DFT results

Crystal  Space group  System  Method  Remark  Result  lab value
Mg3Cd3Zn6Se4S8  Cm  -  PBE0@PBE  -  theoretical band gap 3.23 eV  -
HfSSe  C2/m  -  GLLB-SC  doubtful  me* 0.53 m_0  -
Sn3SSe2  P-3m1  (10-10) facet, 3.6 Å film  PBEsol  -  surface energy 0.52 J/m²  -
Hf3C2N  I4/mmm  -  PET-MAD-S 1.6 (machine-learned potential)  -  E_f -1.45 eV/atom  -
IrCaSi3  I4mm  Ga_Si center (5-fold site), 1 in 15  PBE  -  DOS within ~0.4 eV of EF 0.368 states/eV per atom  -
ordered Ga0.125Al0.875As0.5Sb0.5  Cm  Sn_Sb center (site 4 of 4), 12.5% Sn  r²SCAN  -  cell parameter a 27.66 Å; lattice parameter b 4.146 Å; unit cell dimension c 7.296 Å; mean dopant–neighbour distance over the 4 closest atoms 2.627 Å; volumetric strain based on volume per atom -0.011 %  -
NiPdTe4  C2/m  -  PBE  -  cell parameter a 12.56 Å; lattice parameter b 3.976 Å; unit cell dimension c 6.947 Å; D_calc 7.744 g/cm³; average distance from each atom to its closest neighbor 2.622 Å; conventional-cell β 123.4 °  -
Al5GaP4Sb2  P1  neutral V_Sb center (next to 4 Al), 24-atom cell  PBEsol  -  theoretical gap between the highest occupied and lowest unoccupied levels 0.000 eV  -
Ce2ZrO6  P-3m1  (10-10) surface, 13.2 Å film  PBE  -  E_vac − E_VBM 5.37 eV  -
Al2CuAg  P4mm  -  PET-OMat-S (machine-learned potential)  -  atomic volume 15.3 A^3/atom  -
w-boron nitride  P6_3mc  C_N center, 1 in 24  revPBE  doubtful  net μ_spin per cell 0.265 Bohr magnetons; maximum site-projected spin moment 0.053 Bohr magnetons  -
Ti6CN5  P-1  neutral C_i center, 24-atom cell  r²SCAN  -  maximum host-atom displacement 0.603 Å  -
Co2Ta4N  Fd-3m  neutral V_Co center, 28-atom cell  r²SCAN  -  DOS within ~0.4 eV of EF 0.659 states/eV per atom; spin polarization around the Fermi energy -14.27 %; net μ_spin per cell 10.03 Bohr magnetons; maximum site-projected spin moment 1.590 Bohr magnetons  -
A-type lanthanum(III) oxide  -  Zr_La center, 1 in 12  PBE  -  cell parameter a 3.913 Å; unit cell dimension c 6.108 Å; mean dopant–neighbour distance over the 7 closest atoms 2.281 Å; volumetric strain based on volume per atom -2.454 %  -
SnGeO4  Cmmm  -  HSE06@PBE  -  theoretical band gap 2.34 eV  -
ScInAl2N4  I-4  Y substituting for Sc, 1 in 4  r²SCAN  -  theoretical largest Eg near the Fermi energy 2.662 eV; theoretical gap between the highest occupied and lowest unoccupied levels 2.662 eV  -
rock-salt PbTe  Fm-3m  (001) surface, 19.7 Å film  HSE06  -  E_vac − E_VBM 5.05 eV  PbTe (Fm-3m): ionisation energy 5 eV (photoemission threshold)
Si2GeO6  C2  -  MACE-MPA-0+D3(BJ) (machine-learned potential)  -  atomic volume 13.0 A^3/atom  -
NiNbSi  F-43m  (110) facet, 4.0 Å film  PBE  -  surface energy 1.95 J/m²  -
GeSi2N4  P2_1/m  C_N center (site 2 of 4), 6.25% C  PBE  -  theoretical largest Eg near the Fermi energy 2.220 eV; theoretical gap between the highest occupied and lowest unoccupied levels 0.430 eV  -
antimony(III) sulfide (Sb2S3)  R-3m  -  MACE-MPA-0+D3(BJ) (machine-learned potential)  -  atomic volume 23.6 A^3/atom  Sb2S3 (Pnma): volume 24.22 Å³/atom (128 K, diffraction)
LMP (LiMnPO4)  I-4  (100) facet, 12.1 Å film  PBEsol  -  surface energy 0.62 J/m²  -
anatase-type ZrO2  I41/amd  (110) surface, 7.1 Å film  PBE  -  E_vac − E_CBM 2.66 eV  ZrO2 (phase not stated): electron affinity 2.5 eV
Bi5SbTe3Se6  -  atomically thin sheet  r²SCAN  -  E_f -0.31 eV/atom  -
NbGeSb  P4/nmm  -  PBE  -  DOS within ~0.2 eV of EF 0.244 states/eV per atom  -
diamond-cubic germanium  -  neutral V_Ge center, 32-atom cell, from the pure elements  optB88-vdW  doubtful: it includes the strain energy of another functional's geometry  energy of formation 1.64 eV  Ge (Fd-3m): vacancy formation energy 192.9 kJ/mol
GaVSb  P3_112  (0001) facet, 6.9 Å film  PBEsol  doubtful  theoretical band gap 0.00 eV  -
BaSrCl4  P4/mmm  neutral Cl interstitial, 24-atom cell, from the pure elements  MACE-MPA-0 (machine-learned potential)  -  energy of formation -0.16 eV  -
rubidium sulphide (Rb2S)  -  thin (111)-oriented layer, about 9 Å thick  PBE  -  E_vac − E_VBM 2.89 eV  -
FeB4  Pnnm  (010) surface, 7.9 Å film  WC  doubtful: it includes the strain energy of another functional's geometry  surface energy 3.81 J/m²  -
ZrPtSi  Pnma  (010) surface, 5.9 Å film  PBE  -  surface energy 2.22 J/m²  -
wurtzite gallium(III) phosphide  -  (10-10) facet, 10.1 Å film  WC  -  E_vac − E_CBM 3.88 eV  GaP (F-43m): electron affinity 3.61 eV